Computed values

| crystal | symmetry | case | functional | remark | highest zone-center phonon frequency [cm-1] | observed |
|---|---|---|---|---|---|---|
| cubic antiperovskite Sr3SiO | - | - | BEEF-vdW | without LO-TO splitting | 281 | - |
| NbWMoC3 | Cm | - | PET-OMAD-S (machine-learned potential) | without LO-TO splitting | 653 | - |
| CrC2 | P6/mmm | - | PBEsol | not the ground state; without LO-TO splitting | 1409 | - |
| Cl3 F1 Rb2 V1 | Immm, No. 71 | under uniaxial strain of +2.4% in the [001] direction | PBEsol | not the ground state; without LO-TO splitting | 349 | - |
| PtAg2Cu4 | I4/mmm | - | PBEsol | without LO-TO splitting | 253 | - |
| Cr1 N1 Ti2 | R-3m, No. 166 | - | PBEsol | without LO-TO splitting | 591 | - |
| O6 Pt1 Sr1 W1 | P312, No. 149 | - | PBEsol | without LO-TO splitting | 746 | - |
| Ag2O3 | Fdd2 | - | r2SCAN | without LO-TO splitting | 578 | - |
| Cr1 O3 Y1 | R-3c, No. 167 | at the lattice parameters of LaCrO3 | PBEsol | without LO-TO splitting | 621 | - |
| Al1 Bi1 O6 Zn2 | R3, No. 146 | - | PBEsol | without LO-TO splitting | 601 | - |
| Cu1 Si1 | Pm-3m, No. 221 | - | PBEsol | without LO-TO splitting | 159 | - |
| Fe2 Mn1 Ni1 | R-3m, No. 166 | - | r2SCAN | without LO-TO splitting | 282 | - |
| Nb4 S3 Se5 | P3m1, No. 156 | under uniaxial strain of +1.2% in the [1-100] direction | rVV10 | without LO-TO splitting | 343 | - |
| Hg1 Se2 Te2 Zn3 | P3m1, No. 156 | under uniaxial strain of -1.5% in the [11-20] direction | PBEsol | without LO-TO splitting | 215 | - |
| Mo1 P2 | C2/m, No. 12 | - | SevenNet-l3i5 (machine-learned potential) | without LO-TO splitting | 410 | - |
| Fe1 Ga1 In1 Mn1 | Pmmm, No. 47 | (010) in-plane biaxial strain of -3% | PBEsol | doubtful: it relaxed to a cell whose proportions differ from the given one's by over 8%; without LO-TO splitting | 263 | - |
| La3 O1 Y1 | Pm-3m, No. 221 | - | r2SCAN | without LO-TO splitting | 262 | - |
| BaSrCuO2Se | I4/mmm | +0.5% biaxial strain in the (001) plane | r2SCAN | without LO-TO splitting | 459 | - |
| Ca1 O2 Zn1 | P-4m2, No. 115 | - | PET-OMAD-S (machine-learned potential) | without LO-TO splitting | 479 | - |
| Ag2 Ba1 S2 | P-3m1, No. 164 | - | PBEsol | without LO-TO splitting | 258 | - |
| LaAgAlSi2 | I4mm | - | PET-OMat-S (machine-learned potential) | without LO-TO splitting | 326 | - |
| O3 Si1 Sr1 | Pm-3m, No. 221 | under uniaxial strain of -2.4% in the [110] direction | r2SCAN | without LO-TO splitting | 687 | - |
| Ba1 F6 Ir1 | R-3m, No. 166 | (11-20) in-plane biaxial strain of +1.5% | r2SCAN | doubtful: the cells may be in different spin or electronic states, so their differences needn't come from the stated change; without LO-TO splitting | 619 | - |
| NbAs | I41md | -2% biaxial strain in the (110) plane | r2SCAN | without LO-TO splitting | 291 | NbAs (I41md): highest zone-centre phonon = 268 cm⁻¹ (at room temperature, by Raman spectroscopy, on a single crystal) |
| Ba2CaNbO6 | C2/m | -3% uniaxial strain along [100] | r2SCAN | without LO-TO splitting | 760 | - |
| beta-PtAl | - | - | r2SCAN | without LO-TO splitting | 223 | - |
| thortveitite-type Sc2Ge2O7 | - | +1.5% biaxial strain parallel to (100), zero out-of-plane strain | MACE-MPA-0+D3(BJ) (machine-learned potential) | without LO-TO splitting | 919 | - |
| Be1 Cd3 Te4 | P3m1, No. 156 | - | SevenNet-0 (machine-learned potential) | without LO-TO splitting | 431 | - |
| Ga1 In5 S8 | I-4, No. 82 | under uniaxial strain of +1% in the [110] direction | PET-OMAD-S (machine-learned potential) | without LO-TO splitting | 323 | - |
| Ag1 Ba2 Cu1 N1 | P4/mmm, No. 123 | - | SevenNet-0 (machine-learned potential) | without LO-TO splitting | 602 | - |
| CsPSSe2 | Immm | -1.6% uniaxial strain along [100] | PBEsol | without LO-TO splitting | 509 | - |
| As2 Fe3 | P-3m1, No. 164 | at the lattice parameters of Ru3As2 | PBEsol | doubtful; without LO-TO splitting | 274 | - |